First-principles data

1. Sn4BNS2 (P-3m1, No. 164): PET-OMat-S (machine-learned potential) lowest optical phonon at the zone centre (negative if imaginary) -92.82 cm⁻¹
2. BST50 (P4/mmm, No. 123): HSE06 hybrid DFT theoretical smallest direct gap 3.367 eV; vs measured: BaSrTi2O6 (alloy, Pm-3m): smallest direct gap = 3.96 eV (film, optical transmittance)
3. Pd2Cu2InSnBi2 (P3m1): WC theoretical band gap 0.00 eV
4. Tl4O3 (P21/m, No. 11): DFT-LDA formation energy -0.73 eV per atom
5. L12 Pt3Ni (Pm-3m): PET-OMat-S (machine-learned potential) (remark: not the ground state) volume 14.5 Å³ per atom
6. Ti3Hf4N7 (C2/m, No. 12), uniaxial strain ε = -2% along [010]: SCAN density of states within about 0.4 eV of the Fermi level 0.351 states/eV per atom
7. AgAl (R-3m, No. 166): r2SCAN meta-GGA density of states within about 0.2 eV of the Fermi level 0.309 states/eV per atom, energy relative to the P4/mmm structure -16.44 meV/atom
8. NiTi4P (P4/mcc, No. 124): revPBE density of states within about 0.4 eV of the Fermi level 1.019 states/eV per atom
9. InN (F-43m), -2% biaxial strain in the (001) plane: PET-OMat-S (machine-learned potential) lowest optical phonon at the zone centre (negative if imaginary) 439.0 cm⁻¹
10. AlGaNAs (Pmm2, No. 25): GGA-PBE density of states within about 0.2 eV of the Fermi level 0.155 states/eV per atom, mean Fermi velocity 4.602 10⁵ m/s
11. TiSiC2 (P3m1, No. 156): GGA-PBEsol (remark: doubtful) electron effective mass 0.76 electron masses
12. zinc blende gallium arsenide, under +3% shear between [110] and [001]: GGA-PBE electron effective mass 0.03 electron masses; vs measured: unstrained GaAs (zinc blende, F-43m): electron mass = 0.067 m_e (0 K)
13. VPbCO (P3m1, No. 156): rev-vdW-DF2 density 7.497 g/cm³, mean distance to the nearest neighbour 1.965 Å, lattice constant a 3.256 Å, lattice constant c 6.905 Å, mean distance from the V site to its 4 nearest neighbours 1.893 Å
14. RhAl (P-6m2), on the lattice of RhCo: AM05 density of states at the Fermi level 0.573 states/eV per atom, mean Fermi velocity 6.225 10⁵ m/s
15. Sn2Si4C3Ge3 (P3m1, No. 156): DFT-LDA density of states within about 0.4 eV of the Fermi level 0.198 states/eV per atom
16. PdF2-type magnesium fluoride: DFT-LDA (remark: doubtful: it includes the strain energy of another functional's geometry) energy relative to the Imma structure -215.3 meV/atom
17. Bi2Te3, sheet: GGA-PBEsol electron effective mass 0.09 electron masses
18. NiPbK6O5 (P-1, No. 2): r2SCAN meta-GGA magnetic moment 0.15 μB per atom
19. Zr3La4O12 (R-3, No. 148), biaxial ε∥ = -0.5%, (0001) plane: SCAN hole mass (harmonic mean over directions) 1.201 m_e
20. Sr2Li2CTe (Pmn21, No. 31), uniaxial strain ε = +0.8% along [100]: GGA-PBEsol hole mass (harmonic mean over directions) 0.455 m_e, energy relative to the unstrained cell 0.229 meV/atom, uniaxial stress, positive in tension 0.514 GPa
21. ordered Si0.5Ge0.25Sn0.25 (P3m1, No. 156): GGA-PBEsol theoretical band gap 0.00 eV
22. antiperovskite InCo3N, ferromagnetic: DFT-LDA (remark: doubtful: it includes the strain energy of another functional's geometry) formation energy -0.25 eV per atom
23. CdCsI2Br (C2, No. 5): DFT-LDA energy relative to the Pmmm order 7.412 meV/atom
24. Zn4ZrSrSb4 (P2/m, No. 10): PET-OMat-S (machine-learned potential) lowest optical phonon at the zone centre (negative if imaginary) 26.74 cm⁻¹
25. MnRu3B2C2 (P-6m2): GGA-PBE density of states within about 0.2 eV of the Fermi level 0.725 states/eV per atom
26. SnHf3O8 (P2/m, No. 10), at a pressure of 3 GPa: WC hole mass (harmonic mean over directions) 1.738 m_e
27. NbRuSr2O6 (P4/mmm, No. 123), biaxial ε∥ = +1%, (001) plane: MACE-MPA-0 (machine-learned potential) volume 13.5 Å³ per atom
28. aluminum tantalate (C2/m, No. 12), uniaxial strain ε = -1.5% along [010]: HSE06@PBE theoretical band gap 6.03 eV
29. ordered Ga0.5Al1.5O3 (R-3, No. 148), biaxial ε∥ = -1%, (0001) plane: GGA-PBEsol lowest optical phonon at the zone centre (negative if imaginary) 213.9 cm⁻¹, mean electronic relative permittivity 3.351, long-wavelength refractive index (mean over directions) 1.831, birefringence (extraordinary less ordinary index) 0.029
30. AuAgMg2 (Fm-3m): GGA-PBE (remark: without LO-TO splitting) highest zone-center phonon 241 cm⁻¹
31. PdCs2I2F4 (C2/m, No. 12), biaxial ε∥ = +2.4%, (010) plane: GGA-PBE longest distance from I to its first shell of neighbours 3.098 Å
32. ordered AlP0.5As0.5 (P-4m2, No. 115), uniaxial strain ε = +1% along [110]: GFN1-xTB (tight binding) energy relative to the unstrained cell 0.391 meV/atom, uniaxial stress, positive in tension 0.591 GPa